{"compound": "ferberite (FeWO4)", "space_group": "P2/c", "method": "RPBE", "spin moment of Fe [μB]": 3.33, "measured": "ordered moment = 4.75 μB (for Fe, at 30 K, by neutron diffraction, on a powder)"}
{"compound": "B-type samarium sesquioxide", "method": "r2SCAN+rVV10", "lattice constant a [Å]": 14.137, "lattice constant b [Å]": 3.609, "lattice constant c [Å]": 8.827, "cell angle β [degrees]": 99.72, "measured": "a = 14.16, b = 3.621, c = 8.84 Å (powder X-ray diffraction, on the paper's own axes)"}